B2 CoAl [Pm-3m] was studied in GGA-PBEsol, where its density equals 6.343 g/cm³, its mean distance to the nearest neighbour equals 2.445 Å, its lattice constant a equals 2.823 Å and its mean distance from the Co site to its 8 nearest neighbours equals 2.445 Å. When CoAl (Pm-3m) is measured, the density is 6.07 g/cm³ (pycnometric) and a = 2.86 Å (CsCl type).
wurtzite CuCl [P63mc] was studied in GGA-PBE, where its mean electron mass equals 0.22 electron masses. Experimentally, CuCl (phase not stated) has an electron mass of 0.43 m_e (weighted average over directions).
Within GGA-PBEsol, half-Heusler LiCdN is found to have a lowest optical phonon at the zone centre (negative if imaginary) of 294.8 cm⁻¹.
MoVC [P3m1] was studied in GGA-PBEsol, where its resistivity times mean free path, ρλ (mean over directions) equals 9.546 10⁻¹⁶ Ω m², its resistivity times mean free path, ρλ (in the basal plane) equals 10.51 10⁻¹⁶ Ω m², its resistivity times mean free path, ρλ (along c) equals 8.071 10⁻¹⁶ Ω m², its Poisson's ratio (Hill average) equals 0.251, its longitudinal speed of sound in a polycrystal equals 7.808 km/s and its transverse speed of sound in a polycrystal equals 4.502 km/s.
TiAg3 [P4/mmm] was studied in GGA-PBEsol, where its volume equals 16.5 Å³ per atom.
zinc-blende CdSe (-1% biaxial strain in the (001) plane) was studied in PET-OMAD-S (machine-learned potential), where its volume equals 28.0 Å³ per atom. When unstrained CdSe (P63mc) is measured, the volume is 28.05 Å³/atom (diffraction).
ZnAlInSe4 [I-4] was studied in rev-vdW-DF2, where its hole mass (harmonic mean over directions) equals 0.307 m_e and its energy of mixing from ZnIn2Se4 and ZnAl2Se4 in the I-4 structure equals 0.636 meV/atom.
Within GW (G0W0 from PBE), ZnTe [F-43m] (at 1.5 GPa) is found to have a computed smallest direct gap of 2.430 eV. In experiments on ZnTe (F-43m) at ambient pressure, the band gap is 2.39 eV (2 K).
Within AM05, zinc-blende ZnSe [F-43m] (+2% biaxial strain in the (001) plane) is found to have an energy relative to the unstrained cell of 3.841 meV/atom and a mean in-plane stress, positive in tension of 1.290 GPa.
Within LDA, alpha-Ti (at 15 GPa) (remark: without LO-TO splitting) is found to have a top optical phonon of 276 cm⁻¹.
Within MACE-MPA-0 (machine-learned potential), rutile RuO2 (+2% biaxial strain in the (001) plane) is found to have a volume of 11.1 Å³ per atom. In experiments on unstrained RuO2 (P42/mnm), the volume is 10.46 Å³/atom (diffraction).
Within GGA-PBEsol, AlB2-type TiB2 [P6/mmm] (-3% biaxial strain in the (0001) plane) is found to have a volume of 8.0 Å³ per atom. In the lab, unstrained TiB2 (P6/mmm) shows a volume of 8.55 Å³/atom (diffraction).
Ca2PI [R-3m] (at 4 GPa) was studied in GGA-PBEsol, where its lowest optical phonon at the zone centre (negative if imaginary) equals 95.26 cm⁻¹, its mean lattice thermal conductivity at 300 K equals 4.486 W/(m K), its lattice thermal conductivity across the c axis at 300 K equals 4.863 W/(m K), its lattice thermal conductivity along the c axis at 300 K equals 3.732 W/(m K) and its mean lattice thermal conductivity at 300 K with a single isotope of each element equals 4.502 W/(m K).
beta-Mg2Si (+1.5% uniaxial strain along [001]) was studied in PBEsol on HSE06 bands+SOC, where its electron mobility at 300 K (mean over directions) equals 499.4 cm²/(V s), its electron mobility at 300 K (along the stress) equals 590.3 cm²/(V s) and its electron mobility at 300 K (across the stress, on average) equals 454.0 cm²/(V s). Measurements on unstrained Mg2Si (antifluorite, Fm-3m) find an electron mobility of 400 cm²/(V s).
Within LDA, antifluorite Rb2S [Fm-3m] (at 6 GPa) is found to have a lowest optical phonon at the zone centre (negative if imaginary) of 111.9 cm⁻¹, a mean electronic relative permittivity of 3.628, a long-wavelength refractive index (mean over directions) of 1.905 and a birefringence (extraordinary less ordinary index) of 0.000.
Within PET-OMat-S (machine-learned potential), InAl2PAs2 [P3m1] is found to have a volume of 24.4 Å³ per atom.
Within GGA-PBEsol, AlMoC2 [P-6m2] is found to have a Drude plasma energy (along c) of 6.976 eV, a resistivity times mean free path, ρλ (mean over directions) of 11.97 10⁻¹⁶ Ω m², a resistivity times mean free path, ρλ (in the basal plane) of 16.09 10⁻¹⁶ Ω m², a resistivity times mean free path, ρλ (along c) of 7.921 10⁻¹⁶ Ω m², a Poisson's ratio (Hill average) of 0.326 and a longitudinal speed of sound in a polycrystal of 8.117 km/s.
Within r²SCAN, PdRuGe [F-43m] is found to have a transverse speed of sound in a polycrystal of 2.340 km/s and an elastic Debye temperature of 312.7 K.
Hf4C3N [Pm-3m] was studied in LDA (remark: doubtful: it includes the strain energy of another functional's geometry), where its energy of mixing from HfC and HfN in the Fm-3m structure equals -49.38 meV/atom.
Within GGA-PBEsol, NaAlSi [P4/nmm] is found to have an energy of formation of -0.09 eV per atom.
SrCl2 [Pnnm] was studied in GGA-PBE, where its bulk modulus equals 12 GPa. When SrCl2 (fluorite, Fm-3m) is measured, the bulk modulus is 36.81 GPa (single crystal, 298 K, adiabatic, Hill average from single-crystal elastic constants, Brillouin scattering).
Within r²SCAN, NbAl [I41/amd] is found to have a density of states within about 0.2 eV of the Fermi level of 0.503 states/eV per atom and a mean Fermi velocity of 4.782 10⁵ m/s.
fluorite-type PtGa2 was studied in RPBE, where its elastic constant C44 equals 26.90 GPa, its Poisson's ratio (Hill average) equals 0.398, its longitudinal speed of sound in a polycrystal equals 3.581 km/s, its transverse speed of sound in a polycrystal equals 1.476 km/s and its elastic Debye temperature equals 187.8 K.
Within RPBE, NiAs-type PdTe (+1.5% biaxial strain in the (0001) plane, other dimensions held) is found to have a density of states within about 0.2 eV of the Fermi level of 0.504 states/eV per atom and a mean Fermi velocity of 5.956 10⁵ m/s.